Crystal; Symmetry; Case; Functional; Remark; Result; experiment
C17H22B10; P-1; 0.5 GPa; HSE06+D3(BJ); doubtful: the cell isn't fully relaxed; volume per atom 8.7 Å³/atom; C17H22B10 (P-1) at ambient pressure: volume 9.63 Å³/atom (293 K, diffraction)
ReF6; P-31m; -; LDA; -; maximum spin magnetic moment on a single atom 0.689 μB; -